DFT results

CuTcO4 (copper technetium oxide) in Cmcm, No. 63 (temperature: 600, bands: hse06, carriers: holes, doping: 19) was studied in r2SCAN's bands fitted to HSE06's (with spin-orbit coupling), where its input bandgap (HSE06+SOC) equals 1.20 eV.
Within r2SCAN+rVV10, CaGa2Si2As2 in R-3m, No. 166 is found to have an E_f of -0.5 eV atom⁻¹.
fluorite-type plumbic oxide was studied in HSE06 with spin-orbit coupling, where its HSE06 band gap including spin–orbit coupling equals 0.00 eV and its E_inv (HSE06, negative for inverted bands) equals -0.15 eV.
HfGeO4 (hafnium germanate) in I41/amd, No. 141 (temperature: 300) was studied in Boltzmann equation in PET-MAD, on a structure that the potential relaxed and DFT didn't, where its mean phonon thermal conductivity κph at 300 K from the Peierls-Boltzmann equation with a learned interatomic potential equals 13.88 W/mK, its largest eigenvalue of the κl tensor at 300 K (MLIP + BTE) equals 16.42 W/mK, its lowest principal lattice thermal conductivity (LTC) at 300 K from a phonon BTE calculation with a machine learning potential (MLP) equals 12.61 W/mK, its MLIP-based Boltzmann-transport lattice thermal conductivity anisotropy (highest/lowest direction) at 300 K equals 1.30, its average isotopically pure lattice thermal conductivity at 300 K (BTE, machine-learning potential) equals 14.00 W/mK and its MLIP-BTE average phonon linewidth normalized by frequency at 300 K equals 1.28 %.
Within HSE06 hybrid DFT, CuPt2TiO7 (copper platinum titanium oxide) in P-1, No. 2 (remark: the magnetic order is undecided) is found to have a net magnetization of 0.0 μB/atom.
Experiment gives SnS2 (berndtite, P-3m1) a bulk modulus of 29 GPa (single crystal, isothermal, linear P-V fit to 5 GPa, static compression). Within r2SCAN meta-GGA, SnS2 (stannic sulfide) in Fd-3m, No. 227 is found to have a bulk modulus B0 of 45 GPa.
CaCu3O4 (calcium copper oxide) in Pm-3n, No. 223 was studied in r2SCAN+U, where its theoretical Kane parameter Ep for the transition across the lowest direct bandgap equals 0.00 eV, its theoretical blueshift of the optical absorption onset from the electronic band gap equals 0.42 eV, its refractive-index anisotropy at 589 nm equals 0.617 and its refractive index n (λ = 589 nm) equals 3.27.
ordered Hg0.5Cd0.25Zn0.25Se0.25S0.75 in Cm, No. 8 was studied in HSE06 hybrid DFT, where its theoretical Eg^dir equals 1.21 eV.
RuVO4 (ruthenium vanadium oxide) in P21/c, No. 14 (double counting: following, bands: r2scan, kelvin: 600) was studied in r2SCAN+DMFT at 600 K, where its relative change in resistivity for a tenfold reduction in the assumed scattering rate equals 56 %.
CoFe4Te4 (cobalt iron telluride) in Pmm2, No. 25 was studied in r2SCAN meta-GGA, where its bulk modulus B0 equals 37 GPa.
BP3O6N2 in P1, No. 1 was studied in G₀W₀@r2SCAN, where its minimum vertical band gap from one-shot GW with spin-orbit coupling equals 9.60 eV and its theoretical direct QP gap minus fundamental QP gap (G_0W_0, SOC included) equals 0.32 eV.
Within Boltzmann equation in PET-MAD, on a structure that the potential relaxed and DFT didn't, SrHfV2O8 (strontium hafnium vanadium oxide) in P21/c, No. 14 (temperature: 300) is found to have a mean phonon thermal conductivity κph at 300 K from the Peierls-Boltzmann equation with a learned interatomic potential of 2.24 W/mK, a largest eigenvalue of the κl tensor at 300 K (MLIP + BTE) of 2.67 W/mK, a lowest principal lattice thermal conductivity (LTC) at 300 K from a phonon BTE calculation with a machine learning potential (MLP) of 1.68 W/mK, a MLIP-based Boltzmann-transport lattice thermal conductivity anisotropy (highest/lowest direction) at 300 K of 1.59, an average isotopically pure lattice thermal conductivity at 300 K (BTE, machine-learning potential) of 2.25 W/mK and a MLIP-BTE average phonon linewidth normalized by frequency at 300 K of 2.26 %.
Li5CaLaTe2 (lithium calcium lanthanum telluride) in P4/nmm, No. 129 was studied in r2SCAN meta-GGA, where its width of the transparency window above the lowest plasmon equals 0.00 eV, its width of the energy window where the principal components of Re ε differ in sign equals 0.00 eV, its chroma √(a*² + b*²) equals 51, its CIELAB lightness equals 72, its CIE a* equals 5 and its b* color value (+ yellow, − blue) equals 50.
Ti2BS in R-3m was studied in DFT (PBEsol), where its shear modulus equals 112 GPa and its E equals 272 GPa.
Within r2SCAN+rVV10, AlSi4C4N in R3m, No. 160 is found to have a calculated density of 3.24 g/cm³, a formation energy ΔEcp relative to the most competing phases of 25 meV per atom and a cohesive energy Ec of 6.43 eV atom⁻¹.
Ni2CrWO8 in Amm2 was studied in r2SCAN meta-GGA, where its E_f equals -1.8 eV atom⁻¹.
MgRhTe (magnesium rhodium telluride) in F-43m, No. 216 was studied in r2SCAN+rVV10, where its V/N equals 20 Å³/atom.
NaAg2Be4Al3O10 in R-3m was studied in r2SCAN meta-GGA, where its E_f equals -2.6 eV atom⁻¹.
In experiments on TiO2 (phase not stated), the band gap is 3.03 eV (0 K). Within r2SCAN+rVV10, baddeleyite-type titanium(IV) oxide in P21/c, No. 14 is found to have a theoretical energy gap of 2.6 eV.
Li4Mo3CrSi4B4P16 in R3m, No. 160 was studied in HSE06 hybrid DFT, where its calculated density equals 3.47 g/cm³ and its formation energy ΔEcp relative to the most competing phases equals 147 meV per atom.
Be2ScTaO6 (beryllium scandium tantalum oxide) in R-3, No. 148 was studied in HSE06 hybrid DFT, where its theoretical Eg^dir equals 5.88 eV.
In the lab, BiI (C2/m) shows a band gap of 0.14 eV (ARPES on cleaved). Within HSE06 hybrid DFT, beta-bismuth(I) iodide is found to have a theoretical Eg^dir of 1.19 eV.
Si3C2S2 in P-4m2 was studied in r2SCAN+rVV10, where its theoretical Eg^dir equals 1.11 eV.
K2CuOsO6 (potassium copper osmium oxide) in I4/mmm, No. 139 was studied in r2SCAN+U, where its max. atomic moment equals 0.73 Bohr magnetons, its net magnetization equals 0.00 T and its min(E_non-FM) − EFM equals -34.6 meV per magnetic atom.
Within strained cells' levels (r2SCAN, without spin-orbit coupling), Sn3Te2Se in Pnma, No. 62 (temperature: 900, bands: hse06, carriers: electrons, doping: 19) is found to have an electron deformation potential of 3.7 eV.
NdCu3Al4O12 (neodymium copper aluminum oxide) in Im-3, No. 204 was studied in r2SCAN+U, where its bulk modulus B0 equals 229 GPa.
ZnZrTa2O8 (zinc zirconium tantalum oxide) in P-1, No. 2 was studied in r2SCAN meta-GGA, where its bulk modulus B0 equals 202 GPa.
Within r2SCAN+rVV10, the (10-10) surface of Ge3Te2Se in P-3m1 is found to have a specific surface energy of 0.4 J/m^2.
Within HSEsol, ordered Ge0.625Si0.375SeS in P222, No. 16 is found to have a theoretical energy gap of 2.5 eV.
Within r2SCAN with the gap of HSE06, with independent particles, AgGaI4 (silver gallium iodide) in I-4, No. 82 (gap: HSE06, wavelength: 193, period: 100, width: 30, height: 150) is found to have a refractive index n of the film at 193 nm of 2.32 and a k (film, λ = 193 nm) of 1.03.
Within r2SCAN meta-GGA, the (01-18) surface of Hf2Zr2CN3 in R-3m is found to have a specific surface energy of 1.7 J/m^2.
Within phonons at Γ and the response to a field (r2SCAN+rVV10), BaSnP2 in I-42d (temperature: 600, bands: hse06, carriers: electrons, doping: 19) is found to have a static dielectric constant εs (AMSET input) of 17.9 and an effective polar-optical-phonon (POP) energy of 24 meV.